Simulation summary

Formula & Space group & System & Theory & Atomic volume [Å³/atom] & experiment \\
\hline
Cs₂TiI₂Br₄ & I4/mmm, #139 & - & DFT-PBEsol & 35.9 & - \\
tetragonal Zn$_{2}$SnS$_{4}$ & I$\bar{4}$2m, no. 121 & - & SG4 & 21.8 & - \\
hexagonal AlNiP & P$\bar{6}$m2, no. 187 & - & SevenNet-0 (machine-learned potential) & 13.7 & - \\
monoclinic CdHgZn$_{2}$TeSe$_{3}$ & Cm, no. 8 & - & Stillinger-Weber (force field) & 26.7 & - \\
tetragonal SrPbSSe & P4/mmm, no. 123 & - & DFT-PBEsol & 27.6 & - \\
tetragonal Ti$_{2}$CuGe & P4/mmm, no. 123 & - & PET-OMat-S (machine-learned potential) & 14.9 & - \\
orthorhombic Cu$_{2}$ZnSiS$_{2}$Se$_{2}$ & Fmm2, no. 42 & -2% biaxial strain in the (001) plane & DFT-PBEsol & 18.8 & - \\
monoclinic Bi$_{3}$SbO$_{2}$Te$_{4}$ & Cm, no. 8 & - & DFT-r2SCAN & 29.7 & - \\
monoclinic Pb$_{2}$TeSe$_{6}$ & C2/m, no. 12 & - & DFT-PBEsol & 26.9 & - \\
tetragonal KCaAs & P4/nmm, no. 129 & - & SevenNet-l3i5 (machine-learned potential) & 33.8 & - \\
Zn2SiO4 & Fd-3m & - & DFT-HSE06 & 9.7 & Zn2SiO4 (R-3): volume = 12.46 Å³/atom (diffraction) \\
rhombohedral Ta$_{2}$NbV$_{3}$ & R$\bar{3}$m, no. 166 & - & r2SCAN-L & 15.9 & - \\